Compound	Space group	Theory	Volume per atom [Å³ per atom]	experimental value
CsF6NaSi	F-43m, No. 216	hybrid DFT (HSE06)	16.7	-
Ge2AsP3	Pnma	r2SCANh	23.3	-
Cu2Lu2SSe3	P2_1/m, No. 11	r2SCAN+D4	21.5	-
Li-Mg-Ti-Al compound Li4MgTiAl2	R-3m, No. 166	DFT (r2SCAN)	16.3	-
Ca4IrN3	P21/m	r2SCAN+rVV10	17.8	-
lutetium copper arsenide (LuCuAs2)	P4/nmm, No. 129	DFT (r2SCAN)	17.9	-
beryllium titanium oxide (Be2TiO4)	Fdd2, No. 43	DFT (r2SCAN)	8.4	-
Li-V-Ir-Ga compound LiVIrGa	F-43m, No. 216	r2SCAN+rVV10	13.0	-
Tc-Pt compound TcPt8	I4/mmm, No. 139	DFT (r2SCAN)	15.2	-
BiSCl	Pmmn	r2SCAN+rVV10	27.7	BiSCl (Pnma): volume = 25.33 Å³/atom (diffraction)
Nb-Pt compound Nb5Pt3	Fmmm, No. 69	DFT (r2SCAN)	16.9	-
In2O7P2Zn	P-42_1m, No. 113	DFT (r2SCAN)	17.5	-
K2SnP2	Ibam	optB88-vdW	31.3	-
silver tantalum telluride (Ag3TaTe4)	P-43m, No. 215	hybrid DFT (HSE06)	34.5	-
RhH (rhodium monohydride)	Fm-3m, No. 225	DFT (r2SCAN)	8.2	-
Bi2ClIrSe4	C2/m, No. 12	optB86b-vdW	23.9	-